Computed values

Task: estimate the DFT-r2SCAN result for orthorhombic Ba3TeO4Br2 [Amm2].
Answer: B0 31 GPa

Task: estimate the DFT-r2SCAN result for orthorhombic VBiCa2O6 [Cmc2_1].
Answer: B0 69 GPa

Task: estimate the DFT-r2SCAN result for orthorhombic WTi [Cmmm].
Answer: B0 199 GPa

Q: What does DFT-r2SCAN give for trigonal Al4ZrC4 [P-3m1]?
A: The B0 is 185 GPa.

Q: What does DFT-r2SCAN give for tetragonal Ru2SrGe2 [I4/mmm]?
A: The B0 is 83 GPa.

Task: estimate the DFT-r2SCAN result for orthorhombic BiPbO2Cl [Cmcm].
Answer: B0 52 GPa
Experiment gives BiPbO2Cl (tetragonal Sillen X, I4/mmm) a bulk modulus of 56 GPa (powder, 300 K, high-pressure synchrotron XRD).

Q: What does DFT-r2SCAN give for orthorhombic Al2Mo3Nb3 [Pmm2]?
A: The B0 is 198 GPa.

Q: What does DFT-r2SCAN give for orthorhombic scandium monosilicide [Pnma]?
A: The B0 is 107 GPa.

Q: What does DFT-r2SCAN give for lithium-intercalated graphite (LiC6)?
A: The B0 is 161 GPa.

Task: estimate the DFT-r2SCAN result for InNb3N4 [Pm-3m].
Answer: B0 262 GPa

Task: estimate the DFT-r2SCAN result for tetragonal Rh2TcTi3 [P4/mmm].
Answer: B0 210 GPa

Q: What does DFT-r2SCAN give for orthorhombic Rh4NiCa2B4 [Fmmm]?
A: The B0 is 163 GPa.